Simulation summary

HfVF6 (Fm-3m) by DFT (r2SCAN) (remark: without LO-TO splitting) -> highest zone-center phonon 653 cm-1
rhombohedral ScGeSe3 (R-3) by r2SCAN+D3(BJ) -> density 4.756 g/cm³, mean distance to the nearest neighbour 2.436 Å, lattice constant a 6.566 Å, lattice constant c 19.89 Å, mean distance from Ge to its 4 nearest neighbours 2.360 Å
rhombohedral SrMgTe2 (R-3m) by DFT (r2SCAN) -> formation energy -1.47 eV/atom
MgZnO2 (R-3m), +1.6% uniaxial strain along [0001], other dimensions held by LAK -> calculated smallest direct gap 3.083 eV [measured: MgZnO2 (alloy, P63mc): band gap = 4.5 eV (film)]
orthorhombic IrCu3Al2 (Cmmm) by hybrid DFT (HSE06) -> formation energy -0.33 eV/atom
tetragonal Nb2AlSb3 (P-4m2) by optB86b-vdW+SOC -> density of states within about 0.2 eV of the Fermi level 0.251 states/eV per atom
monoclinic La2YScO8 (Cm) by DFT (PBEsol) -> volume 13.3 Å³/atom
monoclinic Cs2LiAg3F6 (C2) by r2SCAN+D4 (remark: doubtful) -> hole mass (harmonic mean over directions) 3.385 m_e
Na2SiSO6 (R3) by r2SCAN+D3(BJ) (remark: doubtful) -> hole mass (harmonic mean over directions) 6.606 m_e
cubic NiAlGe (F-43m) by SevenNet-l3i5 (machine-learned potential) -> volume 14.9 Å³/atom
tetragonal Sc2HfGa (P4/mmm) by SevenNet-l3i5 (machine-learned potential) -> elastic constant C44 21.68 GPa, Poisson's ratio (Hill average) 0.322, longitudinal speed of sound in a polycrystal 3.558 km/s, transverse speed of sound in a polycrystal 1.825 km/s, elastic Debye temperature 218.5 K
L12 titanium trialuminide by HSEsol -> lowest optical phonon at the zone centre (negative if imaginary) 275.2 cm⁻¹
Na3YP2O8 (C2/m) by DFT (r2SCAN) -> static dielectric constant 16.0
GaAl3N4 (P3m1), at 20 GPa by DFT (PBEsol) -> lowest optical phonon at the zone centre (negative if imaginary) 128.2 cm⁻¹, mean lattice thermal conductivity at 300 K 184.9 W/(m K), lattice thermal conductivity across the c axis at 300 K 227.0 W/(m K), lattice thermal conductivity along the c axis at 300 K 100.7 W/(m K), mean lattice thermal conductivity at 300 K with a single isotope of each element 193.8 W/(m K)
Ge3N4 (P31c) by DFT-LDA -> volume 12.0 Å³/atom
tetragonal Mg4TaO5 (I4/m) by DFT (PBEsol) -> volume 9.9 Å³/atom
cubic Ta3Zn (Pm-3n) by DFT (PBEsol) -> bulk modulus 191 GPa
rhombohedral ordered Ge0.7Si0.3 (R3m) by r2SCAN+SOC -> hole mass (harmonic mean over directions) 0.116 m_e
Sc2Ni3Rh3B4 (Cmmm) by hybrid DFT (HSE06) -> bulk modulus 229 GPa
TaTi2N3 (R32) by DFT (PBEsol) -> resistivity times mean free path, ρλ (in the basal plane) 7.281 10⁻¹⁶ Ω m², resistivity times mean free path, ρλ (along c) 13.93 10⁻¹⁶ Ω m², Poisson's ratio (Hill average) 0.239, longitudinal speed of sound in a polycrystal 7.903 km/s, transverse speed of sound in a polycrystal 4.625 km/s, elastic Debye temperature 711.3 K
zinc-blende MgSe (F-43m) by OFR2 -> volume 25.7 Å³/atom
monoclinic Sr6As3ICl2 (C2/m) by MACE-MPA-0 (machine-learned potential) -> volume 33.7 Å³/atom
CsRbC2N2 (Pmm2) by hybrid DFT (HSE06) -> density 2.526 g/cm³, mean distance to the nearest neighbour 1.822 Å, mean distance from Rb to its 8 nearest neighbours 3.330 Å, mean distance from Cs to its 8 nearest neighbours 3.329 Å
trigonal NaTlCu2Te2 (P-3m1) by DFT (r2SCAN) -> density 6.503 g/cm³, mean distance to the nearest neighbour 2.835 Å, lattice constant a 4.395 Å, lattice constant c 9.305 Å, mean distance from the Cu site to its 3 nearest neighbours 2.538 Å